First-principles data

Sb2S3 (R-3m, #166) by PBE+D3(BJ) -> lowest optical phonon at the zone centre (negative if imaginary) 55.75 cm⁻¹
PbGe2C (P3m1, #156) by rev-vdW-DF2 -> volume 20 Å³/atom
Al2O3 (P3121, #152) by DFT-PBE -> volume 12 Å³/atom; vs measured: Al2O3 (R-3c): volume 8.47 Å³/atom (300 K, diffraction)
cubic SrSnO3 (Pm-3m), at 5 GPa by MS2 (remark: doubtful) -> hole mass (harmonic mean over directions) 1.013 m_e
LiTlSnSb2 (P-4m2, #115) by PET-OMat-S (machine-learned potential) -> volume 36 Å³/atom
ordered PbZr0.5Ti0.5O3 (Pmm2, #25), initialized in orthorhombic Pmm2 by PBEsol+U (remark: without LO-TO splitting) -> highest zone-center phonon frequency 709 cm-1
Sr2HfSnO6 (P4/m, #83) by DFT-PBEsol -> formation energy -2.9 eV/atom
NaAgB2C2 (P-3m1, #164), in the unit cell of CuAgB2C2 by DFT (LDA) -> density of states within about 0.2 eV of the Fermi level 0.238 states/eV per atom